{"formula": "SiPN3", "sg": "Pna21", "xc": "r²SCAN+rVV10", "theoretical energy gap [eV]": 4.9}
{"formula": "BrClPt", "sg": "P1̄", "xc": "r²SCAN+rVV10", "theoretical energy gap [eV]": 1.1}
{"formula": "AuCs₂F₆Rb", "sg": "I4/mmm", "xc": "HSE06 hybrid DFT", "theoretical energy gap [eV]": 3.0}
{"formula": "GaMgN₃Si", "sg": "Cc", "xc": "HSE06 hybrid DFT", "theoretical energy gap [eV]": 4.9}
{"formula": "TlBa4Cu3O8", "sg": "I4/mmm", "xc": "r²SCANh", "theoretical energy gap [eV]": 1.3}
{"formula": "ISSc", "sg": "Pmmn", "xc": "r²SCAN+D3", "theoretical energy gap [eV]": 2.0}
{"formula": "AlAuNb", "sg": "Cmcm", "xc": "r2SCAN meta-GGA", "theoretical energy gap [eV]": 0.0}
{"formula": "CaSb2O4", "sg": "C2/m", "xc": "HSE06 hybrid DFT", "theoretical energy gap [eV]": 3.7}
{"formula": "Al₃LiSc₃Si₂", "sg": "P6̄2m", "xc": "r2SCAN meta-GGA", "theoretical energy gap [eV]": 0.0}
{"formula": "K2ZnCl4", "sg": "P21", "xc": "DFT (PBE)", "theoretical energy gap [eV]": 4.5}
{"formula": "TlSr2TaO6", "sg": "I4/m", "xc": "r2SCAN meta-GGA", "theoretical energy gap [eV]": 2.8}
{"formula": "K₄P₂Zn", "sg": "R3̄m", "xc": "HSE06 hybrid DFT", "theoretical energy gap [eV]": 1.7}
{"formula": "F₁₁K₃Mn₃Rb", "sg": "Amm2", "xc": "r²SCAN+U", "theoretical energy gap [eV]": 0.0}
{"formula": "Ac₃LiS₇Sn", "sg": "P6₃", "xc": "r²SCANh", "theoretical energy gap [eV]": 3.3}
{"formula": "As₃K₂", "sg": "Fmmm", "xc": "HSE06 hybrid DFT", "theoretical energy gap [eV]": 0.9}
{"formula": "PdSSe", "sg": "P2₁/c", "experimental value": "PdSSe (PdS2 type): band gap = 0.65 eV", "xc": "vdW-DF3-opt2", "theoretical energy gap [eV]": 0.5}
{"formula": "Mg₃Nb₄O₁₃", "sg": "P1̄", "case": "spin polarization neglected", "xc": "r2SCAN meta-GGA", "theoretical energy gap [eV]": 3.6}
{"formula": "marcasite LiO₂", "xc": "r²SCANh", "theoretical energy gap [eV]": 1.6}
{"formula": "Br₂HY", "sg": "P6₃/mmc", "xc": "HSE06 hybrid DFT", "theoretical energy gap [eV]": 4.6}
{"formula": "LiNZn", "sg": "F4̄3m", "experimental value": "band gap = 1.91 eV (at an unstated temperature)", "xc": "HSE06 hybrid DFT", "theoretical energy gap [eV]": 1.9}
{"formula": "InO₂Rb", "sg": "R3̄m", "xc": "r2SCAN meta-GGA", "theoretical energy gap [eV]": 2.8}
{"formula": "K₂Mn₂O₁₇V₉", "sg": "P1", "xc": "r²SCANh", "theoretical energy gap [eV]": 0.9}
{"formula": "AgBrHgS", "sg": "Pmma", "xc": "HSE06 hybrid DFT", "theoretical energy gap [eV]": 2.4}
{"formula": "As₆K₃La₅", "sg": "R3", "xc": "HSE06 hybrid DFT", "theoretical energy gap [eV]": 1.0}